How well do first-principles methods describe C8F8 (I41/a)?

Volume. Measurements give 12.62 Å³/atom (125 K, diffraction). Calculations give 11.79 Å³/atom with r2SCAN+rVV10.